First-principles data

KTl₂TaO₄ in No. 8 (-1% biaxial strain in the (001) plane) was studied in HSE, where its theoretical VBM–CBM gap equals 3.83 eV.

Within HSE, RbAs in No. 63 is found to have a theoretical VBM–CBM gap of 0.00 eV.

Within r²SCAN, Ga₃Al₂Bi₃Sb₂ in No. 5 (+2.4% biaxial strain in the (001) plane, other dimensions held) is found to have a theoretical VBM–CBM gap of 0.00 eV.

Cu4Zn2Sn2Se7S in P1 (at 1.5 GPa) was studied in HSE, where its theoretical VBM–CBM gap equals 0.81 eV.

Within r²SCAN, Pd₂AuIn₄ in No. 12 is found to have a theoretical VBM–CBM gap of 0.00 eV.

In experiments on BaO (Fm-3m), the band gap is 4.2 eV (single crystal). BaO in No. 136 was studied in DD-RSH-CAM+SOC, where its theoretical VBM–CBM gap equals 4.36 eV.

ScPdBi in No. 216 (on the lattice of LaPdBi) was studied in DFT-LDA, where its theoretical VBM–CBM gap equals 0.00 eV.

Within r²SCANh+SOC, GaSbO4 in C2/m is found to have a theoretical VBM–CBM gap of 3.13 eV.

Within HSE, Al₂S₂Se in No. 9 is found to have a theoretical VBM–CBM gap of 3.96 eV.

Experiment gives AgGa0.5In0.5Te2 (alloy, I-42d) a band gap of 1.16 eV (film, 295 K, optical absorption edge). Within r²SCANh, Ag2InGaTe4 in I-4 (at 4 GPa) is found to have a theoretical VBM–CBM gap of 1.44 eV.

Within OFR2, Al₂ZrO₅ in No. 63 is found to have a theoretical VBM–CBM gap of 4.83 eV.

In the lab, unstrained CdS (P63mc) shows a band gap of 2.4 eV (bulk). Within PBEsol+D3, rock-salt CdS in No. 225 (+0.5% uniaxial strain along [111]) (remark: doubtful: the gap is so narrow that the bands may be crossed or inverted) is found to have a theoretical VBM–CBM gap of 0.11 eV.

SrMg₂Ti₂O₇ in No. 44 (at 12 GPa) was studied in GW (G₀W₀@PBE), where its theoretical VBM–CBM gap equals 3.84 eV.

Cd₂Ge₂P₃As in No. 5 was studied in HSE, where its theoretical VBM–CBM gap equals 1.34 eV.

WTi₂O₆ in No. 5 was studied in HSE (remark: doubtful), where its theoretical VBM–CBM gap equals 0.45 eV.

Within M06, Ba₅MgS₆ in No. 12 is found to have a theoretical VBM–CBM gap of 3.83 eV.